DFT results

| Crystal | Space group | Case | Functional | Remark | Result | lab value |
|---|---|---|---|---|---|---|
| Ba3In | Pnma | (010) surface | r2SCAN | - | work function 2.29 eV | - |
| CsSbO<sub>3</sub> | R-3, No. 148 | - | r2SCAN+rVV10 | - | lattice thermal conductivity in r2SCAN with dispersion forces at 300 K in the best direction 4.8 W/(m K) | - |
| Ag<sub>2</sub>Cd | C2/c, No. 15 | - | r2SCAN | - | net moment 0.00 μB per atom | - |
| Na4TiO4 | P-1 | - | HSE06 | - | computed least direct gap 4.98 eV; density 2.68 g/cm³; energy above competing phases -63 meV/atom | - |
| Zr<sub>3</sub>GeO<sub>8</sub> | I-42m, No. 121 | - | r2SCAN | - | lattice thermal conductivity in r2SCAN at 300 K in the best direction 4.87 W/(m K) | - |
| Dy<sub>6</sub>NpO<sub>12</sub> | R-3, No. 148 | - | an independent-particle absorption spectrum (r2SCAN, shifted to HSE06's gap) | 0.45 eV above the gap | photon energy at which absorption reaches 1 per μm 4.25 eV | - |
| CuMg<sub>2</sub>InSe<sub>4</sub> | I-42m, No. 121 | - | r2SCAN | - | volume 25.4 Å³ per atom | - |
| ScWO<sub>4</sub> | P2/c, No. 13 | - | r2SCAN+U | - | largest atomic moment 0.40 μB; magnetisation 0.00 T; lead of parallel spins over the best other order -10 meV per magnetic atom | - |
| Ta<sub>4</sub>W | I4/m, No. 87 | wavelength: 1064, thickness: 10 | PBEsol, for the best-conducting or the mean polarisation | above a zero of ε1 at 1.92 eV that is too damped to count | energy of the lowest plasmon for the best-conducting or the mean polarisation 22.42 eV | - |
| ZnAlPS | R3m, No. 160 | - | r2SCAN | - | density 3.22 g/cm³; energy above competing phases -10 meV/atom; cohesive energy 3.72 eV/atom | - |
| MgHgZn<sub>2</sub>Se<sub>4</sub> | I-42m, No. 121 | - | r2SCAN | - | computed least direct gap 1.44 eV | - |
| PbInIO<sub>6</sub> | P312, No. 149 | - | HSE06 | - | computed least direct gap 3.42 eV; computed band gap with spin-orbit coupling 2.93 eV | - |
| SrYScTe4 | Pnma | temperature: 300 | r2SCAN | - | lattice thermal conductivity in its best direction at 300 K by the Boltzmann equation in r2SCAN 2.13 W/(m K); mean lattice thermal conductivity with one isotope of each element at 300 K by the Boltzmann equation in r2SCAN 1.34 W/(m K); share of the heat-carrying phonons' scattering that is by four-phonon collisions at 300 K by the Boltzmann equation in r2SCAN 14.4 %; free path beyond which half of the heat is carried at 300 K by the Boltzmann equation in r2SCAN 16.5 nm; lattice thermal conductivity along a at 300 K by the Boltzmann equation in r2SCAN 0.85 W/(m K); lattice thermal conductivity along b at 300 K by the Boltzmann equation in r2SCAN 2.13 W/(m K) | - |
| Fe<sub>5</sub>Si | P-3m1, No. 164 | - | r2SCAN | - | width of the hyperbolic range of photon energy 0.00 eV; chroma C* 7; lightness L* 78; redness a* 5; yellowness b* 5; least plasma energy over polarisations 4.31 eV | - |
| Ag<sub>2</sub>CdSiSe<sub>2</sub>S<sub>2</sub> | C2, No. 5 | - | r2SCAN | - | density 5.04 g/cm³; energy above competing phases 33 meV/atom; cohesive energy 3.30 eV/atom | - |
| ZrMo<sub>2</sub>Al<sub>4</sub> | I4/mmm, No. 139 | - | linear response in r2SCAN | - | electron-phonon coupling λ 0.28 | - |
| Li2CaGeO4 | I-42m | - | r2SCAN+rVV10 | - | volume 10.7 Å³ per atom | volume = 10.89 Å³/atom (diffraction) |
| Cd<sub>4</sub>TeS<sub>3</sub> | P-43m, No. 215 | (331)-oriented surface | r2SCAN+rVV10 | - | surface energy 0.59 J/m² | - |
| Pm3Nb2N6 | I4/mmm | (101) surface | r2SCAN | - | work function 2.75 eV | - |
| Tb2Fe3Al | P21 | - | r2SCAN | - | shear modulus 47 GPa; Young's modulus 117 GPa | - |
| NiO | Fm-3m | - | the spin-polarised Bethe-Salpeter equation (on G0W0's levels from HSE06) | - | energy of the lowest d-d exciton by the Bethe-Salpeter equation 1.06 eV | - |
| LiPF<sub>6</sub>·3H<sub>2</sub>O | P6<sub>3</sub>mc, No. 186 | (10-10)-oriented surface | r2SCAN+rVV10 | - | surface energy 0.23 J/m² | - |
| TcCuAl<sub>2</sub> | Fm-3m, No. 225 | - | anisotropic Eliashberg theory in r2SCAN | - | superconducting temperature by anisotropic Eliashberg theory in r2SCAN 0.2 K | - |
| La<sub>4</sub>Zn<sub>2</sub>O | I4/mmm, No. 139 | - | anisotropic Eliashberg theory in r2SCAN | - | superconducting temperature by anisotropic Eliashberg theory in r2SCAN, with any correction for spin-orbit coupling 0.0 K | - |
| Tm<sub>2</sub>Ir<sub>9</sub>B<sub>6</sub> | P6/mmm, No. 191 | - | r2SCAN | 4f moments left out | net moment 0.00 μB per atom | - |
| Ba2Bi | I4/mmm | - | r2SCAN+rVV10 | - | energy of formation -1.01 eV per atom | - |
| double perovskite Ba<sub>2</sub>YSbO<sub>6</sub> | Fm-3m, No. 225 | - | HSE06 | - | volume 14.9 Å³ per atom | - |
| TmAgTe2 | P3m1 | - | r2SCAN | - | volume 31.2 Å³ per atom | - |
| KMnBr<sub>3</sub> | Pnma, No. 62 | - | r2SCAN+U+rVV10 | - | density 3.95 g/cm³; energy above competing phases -18 meV/atom | density = 3.87 g/cm³ (NH4CdCl3 type, powder, X-ray) |
| cubic GaP | - | - | r2SCAN | - | lattice thermal conductivity along a at 300 K by the Boltzmann equation in r2SCAN 102.30 W/(m K); lattice thermal conductivity along b at 300 K by the Boltzmann equation in r2SCAN 102.30 W/(m K); lattice thermal conductivity along c at 300 K by the Boltzmann equation in r2SCAN 102.30 W/(m K); free path beyond which half of the heat is carried at 300 K by the Boltzmann equation in r2SCAN 728.6 nm; mean lattice thermal conductivity with one isotope of each element at 300 K by the Boltzmann equation in r2SCAN 113.26 W/(m K); share of the heat-carrying phonons' scattering that is by four-phonon collisions at 300 K by the Boltzmann equation in r2SCAN 14.7 % | thermal conductivity = 75.2 W/(m K) (300 K), thermal conductivity = 77 W/(m K) (300 K, handbook value) |
| ZrTaN | P4/nmm, No. 129 | - | r2SCAN | - | resistivity at 300 K 20.6 μΩ cm | - |
| BaY<sub>2</sub>O<sub>4</sub> | Pnma, No. 62 | - | r2SCAN | with a line 92% as strong at 288 cm⁻¹ | strongest Raman line above 50 cm⁻¹ 398 cm⁻¹ | - |